Simulation summary

When α-BW (space group I41/amd, tetragonal) ((001) in-plane biaxial strain of -1.6%) is calculated with MACE-MPA-0 (machine-learned potential), the cell volume per atom is 10.3 Å^3/atom. In experiments on unstrained BW (I41/amd), the volume is 10.27 Å³/atom (diffraction).
When LaScO3 (space group R-3c) (at 2 GPa) is calculated with SCAN, the cell volume per atom is 13.1 Å^3/atom. In the lab, LaScO3 (Pnma) at ambient pressure shows a volume of 13.31 Å³/atom (diffraction).
When SnGeSi2O8 (space group P3) (at 6 GPa) is calculated with r²SCAN, the cell volume per atom is 16.0 Å^3/atom.
We ran GGA-PBE on Ga2SeTe (space group Fmmm, orthorhombic) ((001) in-plane biaxial strain of -1%) and found that its cell volume per atom is 26.2 Å^3/atom.